Calculated properties

compound & space group & system & functional & remark & result & measured \\
\hline
rhombohedral ordered In$_{0.5}$Ga$_{0.5}$P & R3m, no. 160 & ordered R3m structure with 12% unlike-atom pairs & hybrid DFT (HSE06) & doubtful: it includes the strain energy of another functional's geometry & E$_{rel}$ (reference: R3m ordering, 25% unlike pairs) -0.588 meV atom⁻¹ & - \\
RuBi2 & Fm-3m & - & PET-OMat-S (machine-learned potential) & - & ΔE$_f$ 0.3 eV/atom & - \\
orthorhombic VTe$_3$ & Cmcm, no. 63 & 1 GPa & r2SCAN+D3(BJ) & - & average volume per atom 24 Å³/atom & - \\
AlGaIn6N8 & P3m1 & +2.4% biaxial strain in the (0001) plane & DFT-PBEsol & doubtful: the gap is so narrow that the bands may be inverted & CBM effective mass 0.04 mₑ & - \\
monoclinic Cu$_2$Au$_7$ & C2/m, no. 12 & - & MACE-MPA-0 (machine-learned potential) & - & lowest ω$_{opt}$(Γ) (< 0 if imaginary) 43.94 cm-1 & - \\
trigonal Cd$_3$SeTe$_2$ & P-3m1, no. 164 & - & PET-OMAD-S (machine-learned potential) & - & incompressibility 55 GPa & - \\
tetragonal Ga$_2$BeSiN$_4$ & I-42m, no. 121 & - & DFT (r2SCAN) & - & C$_{13}$ 157.8 GPa; C$_{33}$ 345.4 GPa; C$_{44}$ 190.8 GPa; Hill-averaged Poisson ratio 0.232; polycrystalline P-wave velocity 9.018 km/s; polycrystalline transverse sound velocity 5.327 km/s & - \\
trigonal Ti$_2$HfSSe$_5$ & P3m1, no. 156 & - & r2SCAN+D3(BJ) & - & average volume per atom 22 Å³/atom & - \\
monoclinic MoFeY$_2$CSi$_2$ & Cm, no. 8 & - & hybrid DFT (HSE06) & - & average volume per atom 16 Å³/atom & - \\
cubic Ni$_5$Ti & F-43m, no. 216 & - & EAM (force field) & - & incompressibility 134 GPa & - \\
monoclinic ordered Mn$_8$Sn$_{0.5}$Ge$_{0.5}$ & C2/m, no. 12 & - & r2SCAN-L & - & near-Fermi-level density of states (DOS, window half-width ≈ 0.4 eV) 1.179 states/eV per atom & - \\
cubic Co & Pm-3n, no. 223 & - & hybrid DFT (HSE06) & - & theoretical band gap 0.0 eV & Co (P63/mmc): band gap = 0 eV (a metal, no gap) \\